Simulation summary

HSE06 hybrid DFT run on ScInS2 (R-3m, rhombohedral) finished: V/N = 23 Å^3/atom
r2SCAN meta-GGA run on Cs2In4O7 (P-31m, trigonal) finished: V/N = 16 Å^3/atom
r²SCAN+U run on Ni4TiGeO8 (Cm, monoclinic) finished: V/N = 10 Å^3/atom
r2SCAN meta-GGA run on Ho2Ir2Si (Immm, orthorhombic) finished: V/N = 19 Å^3/atom
r2SCAN meta-GGA run on InSnO2 (R-3m) finished: V/N = 16 Å^3/atom
r2SCAN meta-GGA run on Sc5C2Cl9 (P-1, triclinic) finished: V/N = 23 Å^3/atom
r2SCAN meta-GGA run on Ba3Nb2O2(PO4)4 (P-1, triclinic) finished: V/N = 15 Å^3/atom
r2SCAN meta-GGA run on LaPdIn4 (Cmcm, orthorhombic) finished: V/N = 24 Å^3/atom
r²SCAN+rVV10 run on ordered Hg0.6Zn0.4Se0.8S0.2 (Imm2, orthorhombic) finished: V/N = 25 Å^3/atom
r2SCAN meta-GGA run on CdS2O7 (P2_1/c, monoclinic) finished: V/N = 14 Å^3/atom
r2SCAN meta-GGA run on Hf (Fm-3m, cubic) finished: V/N = 22 Å^3/atom [measured: Hf (P63/mmc): volume = 22.35 Å³/atom (diffraction)]
r²SCAN+U run on Li4Ni3V3Sb2O16 (Cm, monoclinic) finished: V/N = 10 Å^3/atom
r²SCAN+rVV10 run on TlLuTe2 (R-3m) finished: V/N = 33 Å^3/atom
GGA-PBEsol run on HfCoGe2 (Pbam, orthorhombic) finished: V/N = 15 Å^3/atom
GGA-PBEsol run on LiPd7As2 (I4/mmm, tetragonal) finished: V/N = 15 Å^3/atom
r2SCAN meta-GGA run on LiGaGe (P63mc) finished: V/N = 17 Å^3/atom [measured: volume = 17.07 Å³/atom (diffraction)]
r2SCAN meta-GGA run on Er2Ni2In (Cmmm, orthorhombic) finished: V/N = 20 Å^3/atom
r2SCAN meta-GGA run on Ta3Mo4 (I4/mmm, tetragonal) finished: V/N = 16 Å^3/atom
r²SCAN+U run on MgMn2Mo3O12 (P2/c, monoclinic) finished: V/N = 11 Å^3/atom
r2SCAN meta-GGA run on TaPd6Cd (P4/mmm) finished: V/N = 16 Å^3/atom
r²SCAN+rVV10 run on (H3O)4HfTaF12 (P-1) finished: V/N = 10 Å^3/atom
HSE06 hybrid DFT run on PbMg7Al8O8N8 (P1) finished: V/N = 11 Å^3/atom
r²SCAN+rVV10 run on Na3OI (P63/mmc) finished: V/N = 21 Å^3/atom
r2SCAN meta-GGA run on NbO (Fm-3m, cubic), NSP calculation finished: V/N = 11 Å^3/atom [measured: NbO (Pm-3m): volume = 12.44 Å³/atom (diffraction)]
r²SCAN+U run on BaV4O9 (P2/c) finished: V/N = 12 Å^3/atom [measured: volume = 11.73 Å³/atom (250 K, diffraction)]
r²SCAN+rVV10 run on Zr2CoCuSn2 (P3m1, trigonal) finished: V/N = 18 Å^3/atom
r2SCAN meta-GGA run on NaVF6 (C2/m, monoclinic) finished: V/N = 16 Å^3/atom
r2SCAN meta-GGA run on CuNb4Te2Se6 (P6_3mc, hexagonal) finished: V/N = 24 Å^3/atom
r2SCAN meta-GGA run on Ba2Zn6Ge3 (P-62m, hexagonal) finished: V/N = 21 Å^3/atom
r²SCAN+rVV10 run on Mg3Nb6O11 (P-3m1, trigonal) finished: V/N = 12 Å^3/atom [measured: volume = 11.80 Å³/atom (diffraction)]
r2SCAN meta-GGA run on Ca3Mg2Cu2P4 (P-3m1) finished: V/N = 20 Å^3/atom
r²SCAN+rVV10 run on GeNb2Te4 (P2_1/c, monoclinic) finished: V/N = 26 Å^3/atom